Computed values

Compound	Space group	Functional	Calculated band gap [eV]	lab value
Ac2S3 (actinium sesquisulfide)	Pnma, #62	HSE	1.98	-
Be2SiO4 (beryllium orthosilicate)	Cc, #9	HSE	6.80	Be2SiO4 (R-3): band gap 8.5 eV (single crystal, 300 K, estimate from VUV reflection and luminescence excitation spectra)